Calculated properties

At the DFT-r2SCAN level, the (100) surface of cadmium selenide (P42/mnm) (film thickness 11.1 Å) shows a surface energy σ of 0.24 J/m^2. At the PET-OMAD-S (machine-learned potential) level, the (110) surface of CaMg2Cu2 (Cmc21) (8.1 Å film) shows a surface energy σ of 0.92 J/m^2. According to DFT-HSE06, Al substituting for Mg in MgZn3Si2O8 (Imm2) (1 in 4) has a computed largest gap near EF of 4.035 eV and a computed HOMO-LUMO energy gap ΔEHL of 0.000 eV. At the DFT-HSE06 level, the (001) surface of Mn1 N3 Sr1 Zr1 (P21/m) (film thickness 14.6 Å) (remark: doubtful) shows an E_vac − EF of 2.69 eV. According to DFT-r2SCAN, S substituting for Cl in MgO8Cl2 (P21/c) (1 in 8) has a lattice parameter a of 4.884 Å, a b of 8.469 Å, a c-axis length of 7.884 Å, a mean distance between the dopant and its 4 nearest neighbours of 1.472 Å and a volumetric strain based on volume per atom of 0.520 %. At the MS-B86bl level, Ag1 Ni5 Rh3 (Fmm2) shows an electronic DOS in a window of about ±0.4 eV centered on the Fermi energy of 1.119 states/eV per atom, a spin polarization ratio near the Fermi energy of -37.36 % and a largest single-site spin moment (m_max) of 0.861 Bohr magnetons. According to DFT-r2SCAN, a zinc-on-palladium substitution (Zn_Pd) in Pd1 Ta3 (Pm-3n) (on 1 of 8 sublattice sites) has an electronic DOS in a window of about ±0.4 eV centered on the Fermi energy of 0.897 states/eV per atom. At the HSE12s level, the (001) surface of Pb2 S3 Sn1 (Immm) (film thickness 12.4 Å) shows a VBM depth below vacuum of 4.22 eV. At the PET-OMat-S+D3(BJ) (machine-learned potential) level, a silver-on-zinc substitution (Ag_Zn) in zinc selenide (on 1 of 16 sublattice sites) shows an energy of substitution of 1.62 eV. According to DFT-HSE06, a palladium-on-silicon substitution (Pd_Si) in dihafnium silicide (I4/mcm) (25% Pd substitution) has an electronic DOS in a window of about ±0.4 eV centered on the Fermi energy of 0.509 states/eV per atom. According to r²SCAN+rVV10, a titanium-on-lutetium substitution (Ti_Lu) in zircon-type lutetium orthovanadate (I41/amd) (on 1 of 6 sublattice sites) has a computed largest gap near EF of 2.494 eV and a computed HOMO-LUMO energy gap ΔEHL of 0.606 eV. When undoped LuVO4 (I41/amd) is measured, the band gap is 3.76 eV (optical absorption). According to r²SCAN+D4, the (110) surface of CaAuInGa (C2/m) (8.2 Å film) (remark: doubtful: it includes the strain energy of another functional's geometry) has a surface energy σ of 1.04 J/m^2. According to DFT-r2SCAN, a neutral silver-on-gallium antisite defect (Ag_Ga) in Ag2 Ga1 In1 Te4 (I-42m) (supercell size: 32 atoms, reference: pure elements) has a ΔEf of 1.44 eV. At the optB86b-vdW level, Cr3 N7 Ti4 (I4mm) (remark: not the ground state) shows an electronic DOS in a window of about ±0.4 eV centered on the Fermi energy of 0.522 states/eV per atom, a spin polarization ratio near the Fermi energy of 20.00 % and a largest single-site spin moment (m_max) of 2.371 Bohr magnetons. At the DD-r²SCANH level, Ac1 I2 O4 Sr2 Y1 (Amm2) shows a computed electronic band gap of 5.08 eV. At the BEEF-vdW level, a neutral palladium monovacancy (V_Pd) (site 2 of 2) in Cu3 Pd4 Pt1 (Pmma) (supercell size: 32 atoms, reference: pure elements) (remark: doubtful: it includes the strain energy of another functional's geometry) shows a ΔEf of 0.96 eV. At the DFT-r2SCAN level, a lutetium-on-strontium substitution (Lu_Sr) in Cu1 Sb1 Sr1 (P63/mmc) (12.5% Lu substitution) shows a lattice parameter a of 4.481 Å, a c-axis length of 8.764 Å, a mean distance between the dopant and its 12 nearest neighbours of 3.304 Å and a volumetric strain based on volume per atom of -2.895 %. According to DFT-r2SCAN, Ti4AlN3 (P63/mmc) has an enthalpy of formation of -1.65 eV per atom. According to DFT-PBEsol, Y2PdCuAl4 (Amm2) has a bulk modulus B of 98 GPa. At the DFT-PBEsol level, Cu3 In2 Pd4 (C2/m) shows a volume per atom of 14.6 A^3/atom. According to MS-B86bl, Ba3Ge2Te6 (I4/mmm) has an electronic DOS in a window of about ±0.4 eV centered on the Fermi energy of 0.241 states/eV per atom. At the DFT-r2SCAN level, a neutral rhodium-on-hafnium antisite defect (Rh_Hf) in Hf1 Rh2 Zn1 (Fm-3m) (32-atom host supercell) shows an electronic DOS in a window of about ±0.4 eV centered on the Fermi energy of 0.345 states/eV per atom. At the DFT-PBEsol level, a neutral titanium-on-zirconium antisite defect (Ti_Zr) in a sheet of ordered Zr0.5Ti0.5I2 (supercell size: 36 atoms, reference: pure elements) shows a ΔEf of 0.56 eV. According to DFT-HSE06, a neutral gallium monovacancy (V_Ga) (site 4 of 7) in As4 Ga7 N1 P2 (P1) (28-atom host supercell) (remark: doubtful: the cells may differ in a second way, such as a distortion that only some of them made, so their differences needn't come from the stated change) has a computed largest gap near EF of 0.798 eV.